First-principles data

Calculations on KNbO3 (Pm-3m) with r²SCAN yield a formation energy per atom of -2.77 eV atom⁻¹. Experimentally, KNbO3 (orthorhombic perovskite, Amm2) has a formation enthalpy of -1336 kJ/mol (powder, 298 K, oxide melt solution calorimetry with thermochemical cycle).

With r²SCAN, we obtain for YNiPtGa (P6_3mc) an average Bader charge of Y of 1.76 e, an average Bader charge of Ni of -0.49 e, an average Bader charge of Pt of -1.53 e and an average Bader charge of Ga of 0.25 e.

With r²SCAN, we obtain for FeCo2 (C2/m) an average Bader charge of Fe of 0.20 e and an average Bader charge of Co of -0.10 e.

With r²SCAN+rVV10, we obtain for Ba7Bi4O (C2/m) a bulk-to-shear modulus ratio of 2.10, a longitudinal elastic wave velocity (vl) of 2.58 km/s, a transverse sound velocity of 1.39 km/s, an average speed of sound of 1.55 km/s, a Debye temperature θD of 131 K and a κ_min of 0.24 W/m-K.

With r²SCAN+rVV10, we obtain for Na2AcPuTe4 (P2/m) a magnetic polarization J of 0.21 T.

With r²SCAN, we obtain for Ga3O3N (P-6) a mean Bader atomic volume of gallium of 9.1 Å³, a mean Bader atomic volume of oxygen of 14.8 Å³ and a mean Bader atomic volume of nitrogen of 17.1 Å³.

Calculations on YAuSb (P3m1) with r²SCAN+rVV10 yield an ε2 at 3 eV excluding the intraband (Drude) term of 13 and an ε2 at 5 eV excluding the intraband (Drude) term of 8.7.

Calculations on Mn2CrSbO6 (P21/c) with r²SCAN+U yield a conduction-band effective mass of 1.40 mₑ.